formula, space group, theory, result, experimental value
L12-ordered IrMn3, -, PBE+D3, lattice parameter a 3.648 angstrom, a = 3.778 Å (L12 ordered cubic)
MgBaF4, "Cmc2_1, orthorhombic", PBE0, lattice parameter a 4.114 angstrom; lattice parameter b 14.694 angstrom; c lattice constant 5.857 angstrom, "a = 4.127, b = 14.514, c = 5.82 Å (250 K, diffraction, on the paper's own axes)"
antifluorite Li2S, Fm-3m, MS2, lattice parameter a 5.641 angstrom, a = 5.72 Å (cF12)
M'-TaYO4, -, HSE06, lattice parameter a 5.110 angstrom; lattice parameter b 5.477 angstrom; c lattice constant 5.291 angstrom; lattice angle β 96.49 degrees, "a = 5.109, c = 5.296 Å (powder, synchrotron X-ray diffraction, on the paper's own axes)"
B2 TiCo, Pm-3m, B3LYP, lattice parameter a 3.030 angstrom, "a = 2.994 Å (bcc, 298 K)"
ZrCuCsS3, "Cmcm, orthorhombic", revTPSS, lattice parameter a 3.761 angstrom; lattice parameter b 15.536 angstrom; c lattice constant 9.765 angstrom, "a = 3.781 Å (single crystal, 293 K, single-crystal X-ray diffraction, on the paper's own axes)"
NiAs-type PbPt, -, HSE06+D3, lattice parameter a 4.212 angstrom; c lattice constant 5.446 angstrom, "a = 4.26, c = 5.47 Å (powder X-ray diffraction)"
GdK3F6, "P2_1/c, monoclinic", HSE06, lattice parameter a 6.393 angstrom; lattice parameter b 6.647 angstrom; c lattice constant 11.059 angstrom; lattice angle β 124.06 degrees, "a = 6.376, b = 6.592 Å (single crystal, single-crystal X-ray diffraction, on the paper's own axes)"
kagome Sn2Fe3, -, vdW-DF-cx, lattice parameter a 5.261 angstrom; c lattice constant 19.470 angstrom, "a = 5.344, c = 19.845 Å (rhombohedral)"
PtSe2, "P-3m1, trigonal", revPBE+D3, lattice parameter a 3.759 angstrom; c lattice constant 4.684 angstrom, "a = 3.724, c = 5.062 Å (trigonal, C6)"
MnCoNiLi3O6, "C2, monoclinic", BLYP, lattice parameter a 5.056 angstrom; lattice parameter b 8.755 angstrom; c lattice constant 5.090 angstrom; lattice angle β 109.44 degrees, -
carlinite (Tl2S), -, vdW-DF-cx, lattice parameter a 12.199 angstrom; c lattice constant 17.907 angstrom, "a = 12.12, c = 18.175 Å (carlinite)"
PrH2, "Fm-3m, cubic", r2SCAN0, lattice parameter a 5.552 angstrom, a = 5.517 Å (fcc)
TbVO4, I41/amd, PBE, lattice parameter a 7.228 angstrom; c lattice constant 6.327 angstrom, "a = 7.177, c = 6.329 Å"
Gd(NO3)(OH)2, P21, HSEsol, lattice parameter a 6.289 angstrom; lattice parameter b 3.695 angstrom; c lattice constant 7.653 angstrom; lattice angle β 96.33 degrees, -
C15 Rh2Ho, -, rev-vdW-DF2, lattice parameter a 7.464 angstrom, a = 7.426 Å (C15 Cu2Mg type)